DFT results

Within PET-OMAD-S (machine-learned potential), Ag2PbSiS2Se2 in Fmm2, #42 is found to have a lowest q = 0 optical phonon frequency ν_opt (minus sign if imaginary) of 18.65 cm-1.
TiNi2 in Fd-3m, #227 was studied in MS1, where its mean atomic volume equals 12.1 Å^3/atom.
TlHfS2Cl in P21/m was studied in DFT (PBEsol) (remark: doubtful), where its harmonic average of the effective mass of holes over crystal directions equals 1.057 m₀.
Within DFT (PBEsol), rock-salt SnSb in Fm-3m (remark: without LO-TO splitting) is found to have a highest optical phonon frequency at Γ of 87 cm-1.
Within DFT (PBEsol), AgCuAsO4 in I-4, #82 is found to have an elastic stiffness coefficient c44 of 22.62 GPa, a maximum site-projected spin moment of 0.508 μ_B, a ν_H of 0.321, a polycrystalline P-wave velocity of 4.290 km s⁻¹, an aggregate shear-wave velocity V_S of 2.201 km s⁻¹ and a Debye temperature derived from elastic moduli of 310.3 K.
Sr2LaTaO6 in R-3, #148 was studied in vdW-DF-C09, where its computed E_g^dir equals 3.902 eV.
CaCd2C3N6 in C2/m, #12 was studied in r2SCAN meta-GGA, where its polycrystalline P-wave velocity equals 5.515 km s⁻¹, its aggregate shear-wave velocity V_S equals 2.338 km s⁻¹ and its Debye temperature derived from elastic moduli equals 329.1 K.
When CsInTe2 (C2/c) is measured, the volume is 42.56 Å³/atom (293 K, diffraction). CsInTe2 in I-4m2, #119 was studied in HSE06 hybrid DFT, where its mean atomic volume equals 40.8 Å^3/atom.
Within DSH, HfPbO4 in Cmmm, #65 is found to have a computed VBM–CBM gap of 3.19 eV.
In experiments on Mg2SiO4 (Fd-3m), the formation enthalpy is -512 kcal/mol (spinel, 298 K). Within DFT-LDA, Mg2SiO4 in Fd-3m is found to have a ΔH_f of -3.25 eV per atom.
Within PET-MAD-S 1.6 (machine-learned potential), TiGe in Immm is found to have a lowest q = 0 optical phonon frequency ν_opt (minus sign if imaginary) of -103.1 cm-1.
Within HSE06 hybrid DFT, Y2ZnGa3 in P3m1 is found to have a density of states N(E) averaged over approximately E_F ± 0.2 eV of 0.392 states/eV per atom.
Within PET-OMat-S (machine-learned potential), Co3NiMn4 in Im-3m is found to have a mean atomic volume of 11.9 Å^3/atom.
MoSi2-type Ti2Pd (-0.75% isotropic strain within the (110) plane) was studied in r2SCAN meta-GGA, where its density of states N(E) averaged over approximately E_F ± 0.2 eV equals 0.569 states/eV per atom, its average Fermi velocity equals 4.524 10⁵ m/s, its strain energy equals 1.235 meV atom⁻¹ and its mean in-plane stress (negative in compression) equals -1.787 GPa.
KRbAl2O4 in I-4, #82 was studied in r2SCAN meta-GGA, where its computed VBM–CBM gap equals 4.74 eV.
MgAgZn in P-6m2, #187 was studied in HSE06 hybrid DFT, where its bulk modulus B_0 equals 64 GPa.
Within DFT (PBEsol), Ba2SrSO6 in Fm-3m, #225 (remark: doubtful) is found to have a harmonic average of the effective mass of holes over crystal directions of 2.093 m₀.
Within SCAN+rVV10, BaNbNO2 in P4mm, #99 is found to have a mean atomic volume of 14.4 Å^3/atom.
Within PBEsol+SOC, LaPrSc2Pt4Zn2 in C222 is found to have a density of states N(E) averaged over approximately E_F ± 0.4 eV of 1.161 states/eV per atom, a maximum site-projected spin moment of 1.978 μ_B, a maximum absolute site-resolved orbital moment m_orb of 1.622 μ_B and an E_mix (ref. LaScPt2Zn and PrScPt2Zn, both I-4m2) of -0.375 meV atom⁻¹.
Co2HfSi2 in I4/mmm (+3.6% shear strain between [100] and [001]) was studied in DFT (PBEsol) (remark: without LO-TO splitting), where its highest optical phonon frequency at Γ equals 532 cm-1.
Within HSEsol, Ta2Nb4Mo5W in Cm is found to have a density of states N(E) averaged over approximately E_F ± 0.4 eV of 0.596 states/eV per atom and an E_mix (ref. TaNb2Mo3 and TaNb2W3, both P2/m) of -0.090 meV atom⁻¹.
TiCr5 in C2/m, #12 was studied in DFT (PBEsol), where its density of states N(E) averaged over approximately E_F ± 0.2 eV equals 0.650 states/eV per atom, its G_H equals 93.82 GPa, its Young's modulus (Voigt–Reuss–Hill average) equals 249.2 GPa, its ν_H equals 0.328, its polycrystalline P-wave velocity equals 7.124 km s⁻¹ and its aggregate shear-wave velocity V_S equals 3.602 km s⁻¹.
Within rVV10, SnPb2O4 in P1, #1 (+1.5% isotropic strain within the (001) plane) is found to have a lowest q = 0 optical phonon frequency ν_opt (minus sign if imaginary) of 48.94 cm-1.
YRh2B2 in Fddd, #70 was studied in AM05, where its density of states N(E) averaged over approximately E_F ± 0.2 eV equals 0.433 states/eV per atom.